{"compound": "rhombohedral GaPTi2", "space_group": "No. 166", "method": "HSE", "formation energy from the elements [eV per atom]": -0.80}
{"compound": "trigonal Ge2LaNi2Zr", "space_group": "No. 164", "method": "SevenNet-0 (machine-learned potential)", "formation energy from the elements [eV per atom]": -0.80}
{"compound": "Ca2SeTe", "space_group": "P4/mmm", "method": "PET-OMat-S (machine-learned potential)", "formation energy from the elements [eV per atom]": -1.80}
{"compound": "Au2ZnGeTe4", "space_group": "I-4", "method": "SCAN+rVV10", "formation energy from the elements [eV per atom]": -0.15}
{"compound": "SrBaAl2", "space_group": "Amm2", "method": "LDA", "formation energy from the elements [eV per atom]": -0.20}
{"compound": "orthorhombic Mg2O4Si", "space_group": "No. 36", "lab value": "Mg2O4Si (Pnma): formation enthalpy -2174 kJ/mol (298 K)", "method": "HSE", "formation energy from the elements [eV per atom]": -2.72}
{"compound": "α-Br3Ti", "lab value": "formation enthalpy -131.5 kcal/mol (BiI3 type, 298 K)", "method": "rVV10", "formation energy from the elements [eV per atom]": -1.51}
{"compound": "tetragonal ordered Cd0.2Hg0.8S", "space_group": "No. 82", "method": "r²SCAN", "formation energy from the elements [eV per atom]": -0.35}
{"compound": "cubic Ba2HfO6Sc", "space_group": "No. 225", "method": "TM", "formation energy from the elements [eV per atom]": -3.25}
{"compound": "Ni6In5Sn", "space_group": "R32", "method": "r2SCAN+rVV10", "formation energy from the elements [eV per atom]": -0.08}
{"compound": "trigonal Cl6MnNaSc", "space_group": "No. 149", "method": "MACE-MPA-0 (machine-learned potential)", "remark": "doubtful: it relaxed to a cell whose proportions differ from the given one's by over 8%", "formation energy from the elements [eV per atom]": -1.79}
{"compound": "Sb2SeSTe", "space_group": "Cc", "method": "LDA", "remark": "doubtful: it relaxed to a cell whose proportions differ from the given one's by over 8%", "formation energy from the elements [eV per atom]": -0.12}
{"compound": "tetragonal NbRbSe4Tl2", "space_group": "No. 121", "method": "PET-MAD-S 1.6 (machine-learned potential)", "formation energy from the elements [eV per atom]": -0.94}
{"compound": "tetragonal GeMoTi", "space_group": "No. 139", "method": "GGA-PBEsol", "formation energy from the elements [eV per atom]": -0.47}
{"compound": "rhombohedral IrRbS2", "space_group": "No. 166", "method": "TPSS", "formation energy from the elements [eV per atom]": -0.33}
{"compound": "BaAg2SnS4", "space_group": "I222", "method": "GGA-PBEsol", "formation energy from the elements [eV per atom]": -0.80}
{"compound": "Al3GaSnSb2Te", "space_group": "Cm", "method": "GGA-PBEsol", "formation energy from the elements [eV per atom]": -0.10}
{"compound": "Mg2NiCu", "space_group": "Fm-3m", "method": "PET-OMat-S (machine-learned potential)", "formation energy from the elements [eV per atom]": -0.12}
{"compound": "monoclinic BiCuK3MgO6", "space_group": "No. 5", "method": "rev-vdW-DF2", "remark": "doubtful: it includes the strain energy of another functional's geometry", "formation energy from the elements [eV per atom]": -1.54}
{"compound": "MgCd4Te5", "space_group": "I-4m2", "method": "r²SCAN", "formation energy from the elements [eV per atom]": -0.66}
{"compound": "YHTe2", "space_group": "P21/m", "method": "vdW-DF2", "formation energy from the elements [eV per atom]": -0.82}
{"compound": "tetragonal BrInO4P2", "space_group": "No. 123", "method": "LDA", "remark": "doubtful: it includes the strain energy of another functional's geometry", "formation energy from the elements [eV per atom]": -1.27}
{"compound": "CrB-type AlHf", "space_group": "No. 63", "lab value": "formation enthalpy -79.79 kJ/mol (direct synthesis calorimetry)", "method": "r²SCAN", "formation energy from the elements [eV per atom]": -0.46}
{"compound": "monoclinic ordered GeS0.5Te1.5", "space_group": "No. 8", "method": "optB86b-vdW", "remark": "doubtful: it includes the strain energy of another functional's geometry", "formation energy from the elements [eV per atom]": -0.03}